Within PBEsol, RbNbO3 (space group Amm2) (on the lattice of KNbO3) (remark: without LO-TO splitting) is found to have a highest phonon wavenumber at q = 0 (without LO–TO splitting) of 561 cm^-1.
trigonal Al2GaAs3 (space group P3m1) (keeping the GaAl2P3 lattice) was studied in PBE+D3 (remark: without LO-TO splitting), where its highest phonon wavenumber at q = 0 (without LO–TO splitting) equals 423 cm^-1.
Within PET-OMat-S (machine-learned potential), HfTi2ZrN4 (space group P2/m) (remark: without LO-TO splitting) is found to have a highest phonon wavenumber at q = 0 (without LO–TO splitting) of 545 cm^-1.
A 2D slab of SnSeTe was studied in MACE-MPA-0 (machine-learned potential) (remark: without LO-TO splitting), where its highest phonon wavenumber at q = 0 (without LO–TO splitting) equals 193 cm^-1.
tetragonal Cd4Sc (space group I4/m) was studied in MACE-MPA-0 (machine-learned potential) (remark: without LO-TO splitting), where its highest phonon wavenumber at q = 0 (without LO–TO splitting) equals 162 cm^-1.
orthorhombic Al3InP2As2 (space group Pmm2) was studied in PBEsol (remark: without LO-TO splitting), where its highest phonon wavenumber at q = 0 (without LO–TO splitting) equals 426 cm^-1.
Within PET-OMat-S (machine-learned potential), rhombohedral Sn4Fe3Ru (space group R3) (remark: without LO-TO splitting) is found to have a highest phonon wavenumber at q = 0 (without LO–TO splitting) of 235 cm^-1.
Cs2HgTe (space group Fm-3m) was studied in PBE+D3(BJ) (remark: without LO-TO splitting), where its highest phonon wavenumber at q = 0 (without LO–TO splitting) equals 73 cm^-1.
Within PET-MAD-S 1.6 (machine-learned potential), TiN (space group Fm-3m) (on the lattice of HfN) (remark: without LO-TO splitting) is found to have a highest phonon wavenumber at q = 0 (without LO–TO splitting) of 330 cm^-1.
Measurements on unstrained MgH2O2 (brucite, P-3m1) find a highest zone-centre phonon of 3698 cm⁻¹ (A2u O-H stretching mode, IR-active). brucite MgH2O2 (space group P-3m1) (shear strain of +6.75% between the [0001] and [1-100] directions) was studied in MACE-MPA-0+D3(BJ) (machine-learned potential) (remark: without LO-TO splitting), where its highest phonon wavenumber at q = 0 (without LO–TO splitting) equals 3756 cm^-1.
Within MACE-MPA-0 (machine-learned potential), Sc4AlN5 (space group R-3m) (remark: without LO-TO splitting) is found to have a highest phonon wavenumber at q = 0 (without LO–TO splitting) of 670 cm^-1.
Within PBE, HfTiNi2Sn2 (space group Pmn21) (+4.5% biaxial strain in the (100) plane, other dimensions held) (remark: without LO-TO splitting) is found to have a highest phonon wavenumber at q = 0 (without LO–TO splitting) of 216 cm^-1.
tetragonal SnZrHfGeO8 (space group I-4) was studied in MACE-MPA-0 (machine-learned potential) (remark: without LO-TO splitting), where its highest phonon wavenumber at q = 0 (without LO–TO splitting) equals 708 cm^-1.
Al5GaN4As2 (space group P31m) was studied in SevenNet-0 (machine-learned potential) (remark: without LO-TO splitting), where its highest phonon wavenumber at q = 0 (without LO–TO splitting) equals 606 cm^-1.
Within PBE, cubic TiGe (space group F-43m) (keeping the SnGe lattice) (remark: without LO-TO splitting) is found to have a highest phonon wavenumber at q = 0 (without LO–TO splitting) of 184 cm^-1.
sudovikovite (PtSe2) was studied in vdW-DF-C09 (remark: without LO-TO splitting), where its highest phonon wavenumber at q = 0 (without LO–TO splitting) equals 220 cm^-1.
Within PBEsol, Cd3ZnS3Se (space group R3m) (+0.8% biaxial strain in the (10-10) plane) (remark: without LO-TO splitting) is found to have a highest phonon wavenumber at q = 0 (without LO–TO splitting) of 284 cm^-1.
Within r²SCAN, tetragonal Ni2ThGe2 (space group I4/mmm) (remark: without LO-TO splitting) is found to have a highest phonon wavenumber at q = 0 (without LO–TO splitting) of 249 cm^-1.
rhombohedral InScN2 (space group R-3m) (+3% strain along [0001], no Poisson relaxation) was studied in r²SCAN (remark: without LO-TO splitting), where its highest phonon wavenumber at q = 0 (without LO–TO splitting) equals 577 cm^-1.
Mg2SnSiO6 (space group R3) was studied in PBE (remark: without LO-TO splitting), where its highest phonon wavenumber at q = 0 (without LO–TO splitting) equals 675 cm^-1.
trigonal Al2BiLaO6 (space group P-3m1) was studied in PBEsol (remark: without LO-TO splitting), where its highest phonon wavenumber at q = 0 (without LO–TO splitting) equals 858 cm^-1.
cubic Mo2RuNb (space group Fm-3m) was studied in PBEsol (remark: without LO-TO splitting), where its highest phonon wavenumber at q = 0 (without LO–TO splitting) equals 211 cm^-1.
orthorhombic RhCo5 (space group Pmm2) was studied in PBE (remark: without LO-TO splitting), where its highest phonon wavenumber at q = 0 (without LO–TO splitting) equals 289 cm^-1.
HfSn2SiO8 (space group Cmm2) was studied in SevenNet-l3i5+D3(BJ) (machine-learned potential) (remark: without LO-TO splitting), where its highest phonon wavenumber at q = 0 (without LO–TO splitting) equals 798 cm^-1.
In the lab, unstrained Te (P3221) shows a highest zone-centre phonon of 141 cm⁻¹ (Raman at room temperature). trigonal Te (+1.6% strain along [11-20], no Poisson relaxation) was studied in PBE+D3(BJ) (remark: without LO-TO splitting), where its highest phonon wavenumber at q = 0 (without LO–TO splitting) equals 128 cm^-1.
NiAs-type CuSn ([0001] axis strained uniaxially by -1.5%) was studied in PBEsol (remark: without LO-TO splitting), where its highest phonon wavenumber at q = 0 (without LO–TO splitting) equals 254 cm^-1.
In the lab, unstrained Cu2O (Pn-3m) shows a highest zone-centre phonon of 79 meV (Γ4- (Γ15-) mode). cuprite Cu2O (ε_biax = +1.5% in the (001) plane) was studied in PBEsol (remark: without LO-TO splitting), where its highest phonon wavenumber at q = 0 (without LO–TO splitting) equals 655 cm^-1.
monoclinic Ni4GeSi3 (space group Pm) was studied in MACE-MPA-0 (machine-learned potential) (remark: without LO-TO splitting), where its highest phonon wavenumber at q = 0 (without LO–TO splitting) equals 360 cm^-1.
MgAlCH (space group P4/mmm) (+1.5% uniaxial strain along [110], other dimensions held) was studied in RPBE (remark: without LO-TO splitting), where its highest phonon wavenumber at q = 0 (without LO–TO splitting) equals 889 cm^-1.
Measurements on HgS (F-43m) find a highest zone-centre phonon of 177 cm⁻¹ (film, optical spectra). cubic HgS (space group F-43m) (keeping the HgSe lattice) was studied in PBEsol (remark: without LO-TO splitting), where its highest phonon wavenumber at q = 0 (without LO–TO splitting) equals 122 cm^-1.
Within LDA, trigonal YLuO3 (space group P3m1) (keeping the LaYO3 lattice) (remark: without LO-TO splitting) is found to have a highest phonon wavenumber at q = 0 (without LO–TO splitting) of 480 cm^-1.
Within PBE, tetragonal HgNa2O2 (space group I4/mmm) (remark: without LO-TO splitting) is found to have a highest phonon wavenumber at q = 0 (without LO–TO splitting) of 596 cm^-1.